Calculations on K2Er2B2TeO10 (#14) with r²SCAN yield an enthalpy of formation of -2.7 eV atom⁻¹.
Calculations on Ti2CN (#166) with r²SCAN yield a plasma frequency anisotropy ω_p,mid/ω_p,max along the principal axes of 1, an α_sol (flat surface) of 47 %, a luminous transmittance in daylight (10 nm film) of 51 %, a quasi-static Q_LSPR (−ε_1/ε_2) at 800 nm of 0.581, an optical reflectance for 800 nm light of 49 % and a reflectance difference between polarizations at 800 nm of 6 points.
With r²SCAN, we obtain for CaSnO3 (Pnma) a shear modulus G of 89 GPa and an elastic modulus of 227 GPa. In experiments on it, the shear modulus is 88 GPa (powder, ultrasonic interferometry).
With derived from AMSET without the carriers' screening of phonons (r2SCAN's bands fitted to HSE06's, with spin-orbit coupling), and from the phonons' Boltzmann equation (r2SCAN), we obtain for ordered Ge0.5Si0.5O2 (#82) a peak n-type ZT at 600 K with the lattice thermal conductivity scaled from 300 K of 0.0199.
With r2SCAN+U+rVV10, we obtain for MnMoTeO6 (P21212) a calculated density of 5.19 g/cc and a formation energy with respect to competing phases of 22 meV per atom.
With rev-vdW-DF2, we obtain for Pt7Sb (#225) a net magnetization of 0.0 Bohr magnetons per atom.
With Boltzmann equation in r2SCAN, with Cd's mass set to 40.1, we obtain for Cd2ScSbO6 (P21/c) (temperature: 300, mass of: Cd, mass: 40.1) a r2SCAN Boltzmann-transport lattice thermal conductivity κ_lat at 300 K, averaged over x, y and z, with the mass of one element artificially changed of 4.84 W/mK, a largest eigenvalue of κ_lat (r2SCAN, phonon BTE, T = 300 K, one element's mass altered) of 5.25 W/mK, a lattice thermal conductivity along the least conductive direction at 300 K (BTE, r2SCAN, one element's atomic mass modified) of 4.26 W/mK, a lattice thermal conductivity anisotropy κ_max/κ_min at 300 K with one element's mass changed (BTE, r2SCAN) of 1.23, a r2SCAN BTE isotope-pure κ_ph at T = 300 K, averaged over directions, with one element assigned a different mass of 4.85 W/mK and a r²SCAN BTE mode-averaged phonon linewidth normalized by frequency at 300 K with mass substitution on one element of 2.57 %.
Calculations on Pt2Se3 (#12) with r²SCAN yield an enthalpy of formation of -0.3 eV atom⁻¹.
Calculations on Co2NbGa (#225) with r²SCAN yield a net magnetization of 0.5 Bohr magnetons per atom. When it is measured, the saturation moment per atom is 0.347 μB (at 4.2 or 5 K).
Calculations on Ag2HgSiTeSe3 (#8) with r²SCAN yield a r2SCAN electron-phonon coupling constant λ at a doping of 0.1 holes per atom of 0.41, a r2SCAN ω_ln for hole doping of 0.1 per atom of 5.3 meV, a r2SCAN-based critical temperature for superconductivity in anisotropic theory under p-type doping of 0.1 holes per atom of 0.2 K and a r2SCAN superconducting transition temperature at a doping of 0.1 holes per atom of 0.2 K.
With the Boltzmann equation for a metal (r2SCAN, scaled by Ziman's formula, with PBEsol's spin-orbit correction), we obtain for Ti4SnC3 (#194) a phonon contribution to the resistivity at 77 K from Ziman's formula with the r2SCAN functional and any spin-orbit coupling (SOC) correction of 1.45 micro-ohm cm.
With ensemble Monte Carlo (on r2SCAN's valleys corrected by HSE06), we obtain for pyrite-type ZnSe2 (#205) (remark: with couplings borrowed from higher states) a drop in electron drift velocity from its peak to its value at twice the peak field of 6 %, a maximum of the electron velocity–field curve of 0.47 10⁷ cm/s, a field E at which electron v_d reaches 90% of v_max of 150 kV/cm, a Monte Carlo electron mobility along the field of 54 cm² V⁻¹ s⁻¹, a mean electron energy ⟨E⟩ (F = 100 kV/cm) of 0.062 eV and an average electron transit velocity for the first 50 nm traveled in a 100 kV/cm field of 0.35 10⁷ cm/s.
Calculations on Sr3MgSi8 (#155) with Meep, on r2SCAN yield a wire-grid extinction ratio (ER) at λ = 193 nm of 10.7 dB and a wire-grid transmittance T at λ = 193 nm of 28 %.
With Meep, on r2SCAN with the gap of HSE06, we obtain for Ca3Sn2O7 (#36) a wire-grid extinction ratio (ER) at λ = 193 nm of 9.4 dB and a wire-grid transmittance T at λ = 193 nm of 57 %.
Calculations on CuMg14CdO16 (#47) with r2SCAN+U yield an incompressibility of 166 GPa.
With r²SCAN, we obtain for Sm2(CN2)3 (#12) a highest principal lattice thermal conductivity (LTC) at 300 K from an r2SCAN phonon BTE calculation of 11.28 W/mK.
Calculations on ordered Mg3In0.5Ga1.5 (#11) with r²SCAN yield a net magnetization of 0.0 Bohr magnetons per atom.
With r2SCAN+rVV10, we obtain for MoAlSi (I4mm) a width of the hyperbolic energy window of 0.00 eV, a metric chroma (C*) of 10, a CIELAB lightness of 66, an a* (CIE 1976 L*a*b*) of 5, a b* color value (+ yellow, − blue) of -8 and a minimum plasma frequency over polarization directions of 3.00 eV.
Calculations on ScInTe3 (R3m) (gap: own) with MPB, on r2SCAN with the gap of HSE06 (remark: the shortest wavelength that was tried) yield a shortest wavelength with anomalous dispersion in a waveguide of 1098 nm.
With HSE, we obtain for KLiSi2O5 (#4) a calculated min. direct gap of 6.72 eV.
With r2SCAN+rVV10, we obtain for ordered GeSe0.5S0.5 (#26) a κ_lat along the a axis at 300 K from the phonon Boltzmann equation in r2SCAN of 9.52 W/mK, a b-axis lattice thermal conductivity at 300 K from the Boltzmann transport equation with r2SCAN of 3.39 W/mK, a lattice thermal conductivity κ_L in the c direction at 300 K from the phonon BTE with the r2SCAN functional of 1.59 W/mK, a phonon mean free path at which the normalized cumulative κ_L reaches 0.5 (BTE with r2SCAN, T = 300 K) of 28.0 nm, an isotropic average of the lattice thermal conductivity tensor at 300 K without isotopic disorder (phonon Boltzmann equation, r2SCAN meta-GGA) of 5.06 W/mK and a τ_4ph⁻¹/τ_tot⁻¹ for heat-carrying modes (r2SCAN-BTE, T = 300 K) of 10.0 %.
With G₀W₀@r2SCAN, we obtain for TiAl3 (I4/mmm) a τ_e at 2 eV (G₀W₀) of 6.2 fs, an electron IMFP at 2 eV (G0W0) of 1.4 nm, an electron IMFP at 5 eV (G0W0) of 0.8 nm, a G0W0 quasiparticle lifetime of holes 2 eV below the Fermi level of 6.1 fs and an inelastic scattering length of holes at 2 eV in the G0W0 approximation of 3.5 nm.
With Boltzmann equation in r2SCAN, we obtain for Cu2SiTe2Se (Cmc21) an off-diagonal share of the lattice thermal conductivity at 300 K from r2SCAN Boltzmann transport of 1.92 %, a r2SCAN anisotropy ratio (max/min) of the lattice thermal conductivity κ_L at 300 K of 1.06, a κ_lat along the lowest-conductivity axis (T = 300 K, r²SCAN) of 4.84 W/mK, an average frequency-normalised phonon broadening at 300 K at the r2SCAN level of 1.5 % and an orientation-averaged phonon thermal conductivity at 300 K from r²SCAN Boltzmann transport calculations of 4.96 W/mK.
With the Boltzmann equation for a metal (on r2SCAN's electron-phonon coupling, with PBEsol's spin-orbit correction), we obtain for Ta4N5 (I4/m) a conduction-electron mean free path at 300 K calculated with r2SCAN plus any correction for spin-orbit interaction of 3.0 nm, a phonon-limited electrical resistivity at 300 K of 80.07 micro-ohm cm, a ρ(300 K) for 8 nm × 8 nm wire (r2SCAN, SOC-corrected where applicable) of 54.4 micro-ohm cm, a τ_Drude (300 K, r2SCAN, SOC-corrected where applicable) of 2.2 fs, a maximum-to-minimum directional resistivity ratio from r2SCAN with any spin-orbit coupling correction of 2.43 and a r2SCAN electron-phonon resistivity at 300 K in the lowest-resistivity direction, including any SOC correction of 48.69 micro-ohm cm.